Formula & Space group & Theory & Calculated band-gap energy [eV] & measured \\
\hline
OsSbTe & P2_1/c & DFT-HSE06 & 1.45 & - \\
pyrochlore cadmium pyrotantalate & - & DFT-r2SCAN & 2.65 & band gap 3.35 eV \\
TlPb2Ta3O10 & Pmm2 & DD-r2SCANH with spin-orbit coupling & 4.07 & - \\
ScReGe2 & Pbam & DFT-r2SCAN & 0.00 & - \\
tungsten trioxide (WO3) & P6mm & DFT-HSE06 & 3.73 & WO3 (P21/c): band gap 2.8 eV (n-type) \\
strontium hexafluorosilicate (SrSiF6) & R-3m & DFT-HSE06 & 10.07 & - \\
platinum(II) bromide (PtBr2) & Pnnm & rev-vdW-DF2 & 0.58 & - \\
AgSb2Se3Cl & P2_1/m & an optimally tuned hybrid with spin-orbit coupling & 1.15 & - \\
rubidium peroxide (Rb2O2) & Immm & DFT-HSE06 & 3.39 & - \\
NbOCl3·H2O & P2_1/c & DFT-HSE06 & 4.13 & - \\
CrTeCl & I4_1md & r2SCAN+rVV10 & 0.72 & - \\
Rb5TlS4 & P-42m & DFT-r2SCAN & 1.07 & - \\
La3Si2As2 & R-3m & r2SCAN+rVV10 & 0.00 & - \\
rubidium ditungstate (Rb2W2O7) & P2_1/c & DFT-HSE06 & 3.93 & - \\
WMoS4 & Pmm2 & DFT-HSE06 & 1.78 & WMoS4 (alloy, P63/mmc): band gap 1.4 eV (photoluminescence at ambient conditions) \\
InTeCl & Pnnm & HSE06+D3 & 2.62 & - \\
K2Ga2Sb2O7 & P-3 & DFT-HSE06 & 4.36 & - \\
AuSbS & Pca2_1 & DFT-HSE06 & 0.66 & - \\
ZrOSe & P2_13 & DFT-HSE06 & 2.95 & - \\
cadmium tin phosphide (CdSnP2) & Pna2_1 & DFT-HSE06 & 1.26 & CdSnP2 (chalcopyrite, I-42d): band gap 1.17 eV (298 K, direct) \\
Bi3SbBrCl3 & C2/m & DFT-HSE06 & 0.96 & - \\
Rb2PdAs2 & Cmcm & DFT-HSE06 & 1.57 & - \\
Ga2SnO4 & Ama2 & DFT-HSE06 & 4.17 & - \\
LiBaF3 & Pm-3m & DFT-HSE06 & 8.75 & band gap 9.8 eV \\